{"formula": "defect chalcopyrite zinc indium telluride", "case": "at 6 GPa", "xc": "DFT (LDA)", "cell volume per atom [Å³ per atom]": 28.5}
{"formula": "rock-salt thallium(I) bromide", "xc": "PET-OMAD-S (machine-learned potential)", "cell volume per atom [Å³ per atom]": 35.2, "experiment": "TlBr (Pm-3m): volume = 31.52 Å³/atom (diffraction)"}
{"formula": "Ru2NiSi6", "sg": "Immm", "xc": "optB88-vdW", "cell volume per atom [Å³ per atom]": 14.5}
{"formula": "rock-salt calcium sulfide", "sg": "Fm-3m, cubic", "xc": "DFT-PBE", "cell volume per atom [Å³ per atom]": 23.3, "experiment": "volume = 23.03 Å³/atom (diffraction)"}
{"formula": "Zr2Fe3Ge", "sg": "P63/mmc", "case": "+3% uniaxial strain along [0001]", "xc": "DFT-PBE", "cell volume per atom [Å³ per atom]": 15.1}
{"formula": "Nb3WO8", "sg": "C2/m, monoclinic", "case": "+1.5% uniaxial deformation along [010]", "xc": "DFT-PBEsol", "cell volume per atom [Å³ per atom]": 11.6}
{"formula": "Zn2SSe", "sg": "R3m, rhombohedral", "case": "+0.8% uniaxial deformation along [0001]", "xc": "DFT-PBE", "cell volume per atom [Å³ per atom]": 22.4}
{"formula": "Cd4S3Te", "sg": "Amm2, orthorhombic", "xc": "DFT-PBE", "cell volume per atom [Å³ per atom]": 28.5}
{"formula": "La2SnN2S2", "sg": "P-6m2", "case": "at 3 GPa", "xc": "DFT-r2SCAN", "cell volume per atom [Å³ per atom]": 19.9}
{"formula": "Ga2AlP3", "sg": "P3m1", "xc": "DFT-PBEsol", "cell volume per atom [Å³ per atom]": 20.6}
{"formula": "Ag2S (silver sulphide)", "sg": "Fm-3m, cubic", "case": "at 4 GPa", "xc": "LDA+SOC", "cell volume per atom [Å³ per atom]": 17.4, "experiment": "Ag2S (P21/c) at ambient pressure: volume = 18.95 Å³/atom (diffraction)"}
{"formula": "PbGeSi14", "sg": "P-42m", "xc": "DFT-PBE", "cell volume per atom [Å³ per atom]": 21.7}
{"formula": "Ba2NdSbO6", "sg": "R-3, rhombohedral", "xc": "CHGNet 0.3.0 (machine-learned potential)", "cell volume per atom [Å³ per atom]": 16.3, "experiment": "Ba2NdSbO6 (Fm-3m): volume = 15.59 Å³/atom (diffraction)"}
{"formula": "zircon-type cerium vanadate", "case": "(100) biaxial strain, ε = -1.6%", "xc": "SevenNet-l3i5 (machine-learned potential)", "cell volume per atom [Å³ per atom]": 14.3, "experiment": "unstrained CeVO4 (I41/amd): volume = 14.83 Å³/atom (diffraction)"}
{"formula": "RhIrO4", "sg": "Cmmm, orthorhombic", "case": "at 12 GPa", "xc": "DFT-r2SCAN", "cell volume per atom [Å³ per atom]": 10.1}
{"formula": "NASICON-type RbSn2P3O12", "case": "+1.6% uniaxial deformation along [0001]", "xc": "PET-MAD-S 1.6 (machine-learned potential)", "cell volume per atom [Å³ per atom]": 13.5, "experiment": "unstrained RbSn2P3O12 (R-3): volume = 13.39 Å³/atom (293 K, diffraction)"}